Simulation summary

r2SCAN run on InGaAl2O6 (C2/c), temperature: 300, grain: 1 finished: lattice thermal conductivity along c at 300 K by the Boltzmann equation in r2SCAN = 7.46 W/(m K)
r2SCAN run on Ag2MgGeS4 (Pc), temperature: 300 finished: lattice thermal conductivity along c at 300 K by the Boltzmann equation in r2SCAN = 0.65 W/(m K)
r2SCAN+rVV10 run on chalcopyrite copper gallium ditelluride (I-42d), temperature: 300 finished: lattice thermal conductivity along c at 300 K by the Boltzmann equation in r2SCAN = 13.16 W/(m K) [experiment: thermal conductivity = 8 W/(m K) (polycrystal, 295 K, laser flash with Dulong-Petit heat capacity)]
r2SCAN run on Mg4CdSe5 (I-4), temperature: 300 finished: lattice thermal conductivity along c at 300 K by the Boltzmann equation in r2SCAN = 7.30 W/(m K)